Computed values

SrLuCuTe3 (Cmcm); DFT (r2SCAN); r2SCAN-calculated ε_inf: 8.12
CaIr2Ge2 (I4/mmm); r2SCAN, from the optical spectrum; Drude plasma energy ħω_p: 4.34 eV
rock-salt ScS (Fm-3m, no. 225); DFT (r2SCAN); phonon-limited resistivity at 300 K along the most conductive direction (r2SCAN): 33.05 μΩ cm; ρ_max/ρ_min over crystal directions in r2SCAN: 1; r2SCAN electron-phonon resistivity at 77 K in the Ziman approximation: 5.64 μΩ cm; temperature coefficient of the phonon-limited resistivity at 300 K in r2SCAN: 0.36 % per K; Drude momentum relaxation time at T = 300 K calculated with r²SCAN: 3.3 fs; r2SCAN plasma frequency: 6.70 eV
YBiO2Cl2 (P4/nmm, no. 129); r2SCAN+D4; formation energy per atom: -2.48 eV/atom
K2LiCoF6 (Fm-3m, no. 225); hybrid DFT (HSE06); theoretical minimum direct band gap: 5.22 eV
MgAuScS3 (P3m1, no. 156), temperature: 300; Boltzmann equation in PET-OMAD, on a structure that the potential relaxed and DFT didn't; average lattice thermal conductivity at 300 K from the Boltzmann transport equation with a machine-learned potential: 2.86 W m⁻¹ K⁻¹; κph at 300 K along the most thermally conductive direction, from the BTE using a machine learning potential (MLP): 3.57 W m⁻¹ K⁻¹; min. principal κL (300 K, BTE, MLIP): 1.43 W m⁻¹ K⁻¹; highest-to-lowest directional ratio of lattice thermal conductivity κl at 300 K obtained by solving the BTE with a machine learning potential (MLP): 2.50; isotopically pure mean κL at 300 K (MLIP, BTE): 2.88 W m⁻¹ K⁻¹; mean relative phonon linewidth at 300 K (BTE, machine-learning potential): 2.9 %
MgBe4S5 (I-4); DFT (r2SCAN); theoretical density: 2.31 g/cm3; signed distance to the hull of all other phases (positive above): 49 meV atom⁻¹; crystal binding energy relative to isolated atoms: 4.43 eV/atom
NbCuB4 (R-3m, no. 166); DFT (r2SCAN); volume: 9.6 Å3/atom
AgCdScI6 (P312); r2SCAN+rVV10; conduction-band effective mass: 1.47 m_0
AgAu4 (I4/m, no. 87); linear response in PBEsol; electron-phonon coupling constant λ: 0.16
LiRhTiO4 (Imma, no. 74); hybrid DFT (HSE06); theoretical minimum direct band gap: 2.73 eV
TlCuZrS3 (Cmcm); DFT (r2SCAN); theoretical density: 5.81 g/cm3; signed distance to the hull of all other phases (positive above): -29 meV atom⁻¹; crystal binding energy relative to isolated atoms: 4.60 eV/atom
ScNbTc4 (F-43m, no. 216); DFT (r2SCAN); theoretical density: 8.99 g/cm3; signed distance to the hull of all other phases (positive above): 124 meV atom⁻¹; crystal binding energy relative to isolated atoms: 6.11 eV/atom; D(EF): 1.14 per eV per atom
Cs2Hg3PbBi4 (P-4m2, no. 115); DFT (r2SCAN); theoretical energy gap: 0.00 eV
CaCuSb2 (P4/nmm, no. 129); DFT-PBEsol; net magnetization: 0.00 μ_B/atom
LiGaSi2O6 clinopyroxene (C2/c, no. 15); DFT (r2SCAN); electron DOS mass: 0.46 m_0; electron effective mass in the lightest direction: 0.43 m_0; maximum directional electron effective mass: 0.50 m_0; vertical energy gap from the conduction band edge to the next band up: 2.68 eV; valence-band DOS effective mass: 6.95 m_0; smallest principal effective mass of holes: 2.92 m_0
KNa2As (Fm-3m, no. 225); DFT (r2SCAN); theoretical EP at the smallest direct gap: 8.34 eV
Tl3BiF6 (R3); DFT (r2SCAN); r2SCAN-calculated ε_inf: 3.45
MnB (Cmcm); phonons alone in PBEsol, with the spins held in order, at 300 K; electron-phonon resistivity ρe-ph at T = 300 K: 19.07 μΩ cm; electronic mean free path ℓ (300 K, phonon scattering only): 5.2 nm [measured: MnB (Pnma): resistivity = 57 μΩ cm (293 K)]
KInBr2 (P4/mmm, no. 123); hybrid DFT (HSE06); theoretical energy gap: 1.95 eV
LiAlTe2 (I-42d, no. 122); a calculation of effective masses (r2SCAN on HSE06's structure, without spin-orbit coupling); average hole effective mass (r2SCAN): 0.76 m_0; electron DOS mass: 0.47 m_0; electron effective mass in the lightest direction: 0.39 m_0; maximum directional electron effective mass: 0.48 m_0; vertical energy gap from the conduction band edge to the next band up: 0.41 eV; valence-band DOS effective mass: 0.78 m_0
TiMoSi4 (F222, no. 22); DFT (r2SCAN); volume: 13.7 Å3/atom
BaTiO3 (P4bm, no. 100); DFT (r2SCAN); volume: 13.0 Å3/atom [measured: BaTiO3 (R3m): volume = 12.83 Å³/atom (diffraction)]
BaNi2Si2 (I4/mmm, no. 139); DFT (r2SCAN); flat-surface solar absorptance: 44 %; quasi-static Q_LSPR (−ε1/ε2) at 555 nm: 0.37; R at 555 nm: 44 %; luminous transmittance in daylight (10 nm film): 49 %; ΔR between polarizations at 555 nm: 16 points; second-largest principal plasma energy ħω_p as a fraction of the largest: 1
Pb3Sb2Te2S4 (R-3m); hybrid DFT (HSE06); theoretical energy gap: 0.61 eV
Cs2PtSn2 (Cmmm, no. 65); r2SCAN+rVV10, for the best-conducting or the mean polarisation; lowest plasmon resonance energy (max-conductivity or avg. polarization): 1.91 eV
NaLi2S (P-3m1, no. 164); DFT (r2SCAN); formation energy per atom: -1.04 eV/atom
NaAgO (I4/mmm); r2SCAN+rVV10; net magnetization: 0.00 μ_B/atom
BaLaIn2 (P4/mmm, no. 123); DFT (r2SCAN); formation energy per atom: -0.58 eV/atom
Cd2Pb3 (I4/mmm, no. 139); isotropic Eliashberg theory in PBEsol; isotropic Eliashberg Tc: 4.6 K
ZnSiAsP (I212121, no. 24); an independent-particle absorption spectrum (r2SCAN+rVV10, shifted to HSE06's gap); birefringence Δn at 589 nm: 0.052; optical constant n at 589 nm: 3.46; theoretical optical absorption edge minus bandgap: 0.96 eV
Mg2Co5SiB2 (P4/mbm, no. 127); PBEsol, harmonic; lowest zone-centre optic phonon wavenumber calculated with PBEsol (negative when imaginary): 111 cm⁻¹; PBEsol wavenumber of the highest mode at q = 0 with no LO-TO correction: 623 cm⁻¹; lowest cell-doubling zone-boundary phonon frequency from PBEsol (imaginary frequencies given as negative): 78 cm⁻¹; PBEsol minimum phonon frequency ω_min (negative if imaginary, otherwise set to 0): 0 cm⁻¹; maximum phonon frequency (PBEsol): 697 cm⁻¹; mean vibrational frequency calculated with the PBEsol functional: 320 cm⁻¹